Computed values

r²SCAN run on CuMg2GaSe4 [I-4] finished: theoretical band-gap energy = 1.4 eV
HSE06 run on Cl6 Cs2 Ge1 [Fm3̄m, No. 225] finished: theoretical band-gap energy = 3.3 eV
r2SCAN+rVV10 run on O12 Sr4 Ti1 Zr3 [P1̄, No. 2] finished: theoretical band-gap energy = 3.1 eV
HSE06 run on Ca4 N4 Ti1 [P1̄, No. 2] finished: theoretical band-gap energy = 2.5 eV
r2SCAN+rVV10 run on Ca3 I8 Tl2 [C2/m, No. 12] finished: theoretical band-gap energy = 3.8 eV
HSE06 run on O7 Sr3 Zr2 [I4/mmm, No. 139] finished: theoretical band-gap energy = 4.8 eV
r²SCAN run on NdIrGeSi [Cmcm] (remark: 4f levels left out) finished: theoretical band-gap energy = 0.0 eV
HSE06 run on Ba1 O7 Te3 [P2₁/c, No. 14] finished: theoretical band-gap energy = 4.5 eV
G0W0 with spin-orbit coupling run on Cs2 Te3 [Cmc2₁, No. 36] finished: theoretical band-gap energy = 1.6 eV
r2SCAN+U run on Li2BiCo3O8 [R-3m] finished: theoretical band-gap energy = 1.7 eV
HSE06 run on Au1 O2 Sc1 [P6₃/mmc, No. 194] finished: theoretical band-gap energy = 3.0 eV
optB86b-vdW run on La4 N4 Zr1 [R3̄m, No. 166] finished: theoretical band-gap energy = 0.0 eV
HSE06 run on half-Heusler ScRhTe finished: theoretical band-gap energy = 1.0 eV
r²SCAN run on N1 Ni3 [P6₃22, No. 182] finished: theoretical band-gap energy = 0.0 eV
HSE06 run on Cl6 Hf1 Hg3 Te2 [P2₁/c, No. 14] finished: theoretical band-gap energy = 3.8 eV
QSGW run on wolframite-type ScNbO₄ [P2/c, No. 13] finished: theoretical band-gap energy = 6.6 eV; vs experiment: band gap 4.8 eV (monoclinic wolframite-type, powder, UV-vis diffuse reflectance)
r²SCAN run on Ag2 Al1 Li1 [Fm3̄m, No. 225] finished: theoretical band-gap energy = 0.0 eV
r²SCAN run on β′-MoO₃ [P2₁/c, No. 14] finished: theoretical band-gap energy = 1.9 eV; vs experiment: MoO3 (Pnma): band gap 2.9 eV (crystalline)
HSE06 run on As1 K1 Zn1 [P6̄m2, No. 187] finished: theoretical band-gap energy = 1.1 eV
HSE06 run on O1 P1 Y1 Zn1 [R3̄m, No. 166] finished: theoretical band-gap energy = 2.0 eV
HSE06 run on Lu2 O5 Ti1 [Cmcm, No. 63] finished: theoretical band-gap energy = 4.9 eV
r2SCAN0 run on As1 B1 Ba3 O3 [P6₃/mmc, No. 194] finished: theoretical band-gap energy = 3.2 eV
HSE06 run on Ge1 P4 Sn1 Zn2 [I4̄, No. 82] finished: theoretical band-gap energy = 1.9 eV
HSE06 run on Ge1 La2 Te4 [I4̄2d, No. 122] finished: theoretical band-gap energy = 1.2 eV
HSE06 run on kesterite Cu₂BeSnS₄ finished: theoretical band-gap energy = 1.8 eV
r2SCANh run on Tb2HgO4 [C2/m] (remark: 4f levels left out) finished: theoretical band-gap energy = 3.5 eV
HSE06 run on Ge2 O6 Sn1 [P4₂/mnm, No. 136] finished: theoretical band-gap energy = 3.3 eV
HSE06 run on Na2HgI4 [I-42m] finished: theoretical band-gap energy = 2.9 eV
HSE06 run on stillwellite-type BaBPO₅ finished: theoretical band-gap energy = 7.5 eV
r²SCAN run on V6Mo5Al [Immm] finished: theoretical band-gap energy = 0.0 eV
r²SCAN run on N3 Sc4 Tl1 [P6₃/mmc, No. 194] finished: theoretical band-gap energy = 0.0 eV
G0W0 with spin-orbit coupling run on As1 Ba1 F1 Zn1 [P4/nmm, No. 129] finished: theoretical band-gap energy = 1.2 eV